DFT results

Q: What does GGA-PBE give for delta2-MoN (+2% strain applied along the [1$\bar{1}$00] axis)?
A: The volume per atom is 10.1 Å^3/atom.
Experimentally, unstrained MoN (P63mc) has a volume of 10.01 Å³/atom (diffraction).

Q: What does GGA-PBE give for O6 Sc1 Ti2 Y1 (space group R32) (under 4.5 GPa)?
A: The volume per atom is 11.1 Å^3/atom.

Q: What does MACE-MPA-0 (machine-learned potential) give for ordered CdSe$_{0.5}$S$_{0.5}$ (space group Pmn2$_1$)?
A: The volume per atom is 28.2 Å^3/atom.

Q: What does CHGNet 0.3.0 (machine-learned potential) give for Co1 Fe2 Pd1 (space group P4/mmm) (-0.5% isotropic strain within the (001) plane)?
A: The volume per atom is 12.6 Å^3/atom.

Q: What does WC give for zinc blende Sn$_{0.5}$Ge$_{0.5}$?
A: The volume per atom is 29.2 Å^3/atom.

Task: estimate the MACE-MPA-0 (machine-learned potential) result for ordered Ge$_{0.2}$Si$_{0.8}$C (space group P3m1).
Answer: volume per atom 10.9 Å^3/atom

Task: estimate the GGA-PBEsol result for As2 Ca1 Pd2 (space group I4/mmm) (+3% isotropic strain within the (001) plane).
Answer: volume per atom 19.1 Å^3/atom

Task: estimate the PBE+D3 result for Cu2GaAlO4 (space group P2/m) (at 2.5 GPa).
Answer: volume per atom 10.5 Å^3/atom